{"compound": "ordered Mg0.5Cd0.5S", "space_group": "R-3m", "method": "GLLB-SC", "remark": "doubtful", "reciprocal of the direction-averaged inverse hole effective mass [m_e]": 0.852}
{"compound": "ordered TiNbSi1.25Ge0.75", "space_group": "Pm", "method": "DFT (PBE)", "remark": "doubtful: it includes the strain energy of another functional's geometry", "E_form [eV/atom]": -0.40}
{"compound": "Ba2ZrSnO6", "space_group": "P4/mmm", "system": "+1.2% biaxial strain parallel to (110)", "method": "rigid-ion Morse (force field)", "strain energy per atom [meV/atom]": 4.331, "⟨σ_∥⟩ (tension positive) [GPa]": 3.910}
{"compound": "NaLaTi2O6", "space_group": "I-42m", "method": "DFT-LDA", "remark": "doubtful: it includes the strain energy of another functional's geometry", "E_form [eV/atom]": -3.42}
{"compound": "hexagonal-diamond Ge", "space_group": "P63/mmc", "system": "-1% uniaxial strain along [11-20]", "method": "GFN1-xTB (tight binding)", "strain energy per atom [meV/atom]": 0.765, "longitudinal stress in uniaxial tension (+) or compression (−) [GPa]": -0.989}
{"compound": "matlockite-type bismuth oxide iodide", "measured": "volume 24.34 Å³/atom (295 K, diffraction)", "method": "PBE+D3(BJ)", "atomic volume [A^3/atom]": 24.3}
{"compound": "Cs2CdPbBr6", "space_group": "Fm-3m", "system": "-2% biaxial strain parallel to (001)", "method": "PBE+D3(BJ)", "electron effective mass [m_e]": 0.26}
{"compound": "TaReS2Se2", "space_group": "P3m1", "method": "DFT-LDA", "magnetic moment per atom [μ_B/atom]": 0.00}
{"compound": "ZrPtS2Se2", "system": "sheet, +4.5% uniaxial strain along a shortest lattice vector", "method": "MS2", "remark": "doubtful", "valence band maximum below the vacuum level [eV]": 6.08}
{"compound": "CdF2 (cadmium fluoride)", "system": "atomically thin sheet, isotropic in-plane strain of +3%", "method": "hybrid DFT (HSE06)", "calculated minimum direct band gap [eV]": 5.830}
{"compound": "HfSn3O8", "space_group": "Pmmm", "method": "DFT (PBEsol)", "atomic volume [A^3/atom]": 12.3}
{"compound": "ordered Zr0.5Ti0.5Si0.75Ge0.25", "space_group": "Pm", "method": "PET-OMat-S (machine-learned potential)", "remark": "without LO-TO splitting", "highest Γ-point phonon frequency [1/cm]": 403}
{"compound": "In3GaN4", "space_group": "C2/m", "method": "DFT-LDA", "remark": "doubtful", "electron effective mass [m_e]": 0.22}
{"compound": "Sc3GaO6", "space_group": "R3", "method": "DFT-LDA", "atomic volume [A^3/atom]": 10.8}
{"compound": "ordered Sn0.75Ge0.25S2", "space_group": "P2/m", "method": "rev-vdW-DF2", "density ρ [g/cc]": 4.273, "mean nearest-neighbour (NN) spacing [Å]": 2.532, "lattice constant a [Å]": 6.283, "length of lattice vector b [Å]": 3.626, "unit cell dimension c [Å]": 11.69, "lattice angle β of the conventional cell [degrees]": 90.14}
{"compound": "ordered MgS0.25Se0.25Te0.5", "space_group": "Pm", "method": "DFT (PBE)", "remark": "doubtful", "reciprocal of the direction-averaged inverse hole effective mass [m_e]": 0.442}
{"compound": "rock-salt lead selenide", "measured": "volume 28.71 Å³/atom (diffraction)", "method": "DFT (PBEsol)", "atomic volume [A^3/atom]": 28.3}
{"compound": "Cd2ZnS2Se", "space_group": "Imm2", "system": "+3% [100] uniaxial strain", "method": "PBE+D3(BJ)", "calculated minimum direct band gap [eV]": 1.103}
{"compound": "Al2AsSb", "space_group": "P-4m2", "method": "PBE+D3(BJ)", "calculated VBM–CBM gap [eV]": 0.71}
{"compound": "Na3SbS4", "space_group": "I-43m", "method": "GLLB-SC", "calculated minimum direct band gap [eV]": 3.728}
{"compound": "ordered GaTe0.5Se0.5", "space_group": "P4_2/mcm", "method": "DFT (PBEsol)", "remark": "doubtful: it includes the strain energy of another functional's geometry", "ΔE relative to the Fmmm configuration [meV/atom]": -4.951}
{"compound": "ordered Sn0.5Ge0.25Si0.25", "space_group": "R3m", "method": "DFT (PBE)", "E_form [eV/atom]": 0.18}
{"compound": "Ca", "space_group": "Fm-3m", "system": "at 8 GPa", "measured": "Ca (fcc (A1), Fm-3m) at ambient pressure: Young's modulus 19.52 GPa (348 K); Ca (fcc, Fm-3m) at ambient pressure: shear modulus 7.4 GPa", "method": "PBEsol+D3(BJ)", "DOS within ~0.2 eV of E_F [states/eV per atom]": 0.754, "average Fermi velocity [10⁵ m/s]": 2.516, "Hill shear modulus [GPa]": 13.08, "VRH-averaged elastic modulus E [GPa]": 35.64, "C11 [GPa]": 48.01, "C12 [GPa]": 40.48}
{"compound": "ordered In0.5Ga0.25Al0.25As", "space_group": "R3m", "system": "-2.25% [0001] uniaxial strain", "method": "DFT-LDA", "mean ε_trans [%]": 0.561}
{"compound": "Ni2AgSn", "space_group": "F-43m", "method": "WC", "lowest zone-center optical phonon frequency (negative if imaginary) [1/cm]": 146.4}
{"compound": "CaMg3", "space_group": "Fm-3m", "method": "DFT (PBE)", "DOS within ~0.2 eV of E_F [states/eV per atom]": 0.561, "average Fermi velocity [10⁵ m/s]": 6.408}
{"compound": "Co5Zn3Ge2", "space_group": "Cmcm", "method": "DFT (PBE)", "atomic volume [A^3/atom]": 13.2}
{"compound": "W2TeO9", "space_group": "Cmmm", "method": "DFT (PBE)", "lattice constant a [Å]": 7.433, "length of lattice vector b [Å]": 12.77, "unit cell dimension c [Å]": 3.825, "density ρ [g/cc]": 5.845, "mean nearest-neighbour (NN) spacing [Å]": 1.913, "d_min(Te–first shell) [Å]": 1.913}
{"compound": "SbB3N4", "space_group": "Pmm2", "system": "lattice parameters set to AlB3N4 values", "method": "GFN1-xTB (tight binding)", "remark": "doubtful: it relaxed to a cell whose proportions differ from the given one's by over 8%", "DOS within ~0.2 eV of E_F [states/eV per atom]": 0.450}
{"compound": "Na3Cl2Br", "space_group": "I4/mmm", "system": "+1% biaxial strain parallel to (110)", "method": "SevenNet-0 (machine-learned potential)", "lowest zone-center optical phonon frequency (negative if imaginary) [1/cm]": 56.74}
{"compound": "ordered Ge0.25Si0.75O2", "space_group": "C2/m", "method": "SCAN", "calculated minimum direct band gap [eV]": 4.581}
{"compound": "ZnSiO3 (zinc metasilicate)", "space_group": "Imm2", "system": "uniaxial [010] strain of -3%, laterally clamped", "method": "DFT (PBE)", "electron effective mass [m_e]": 0.33}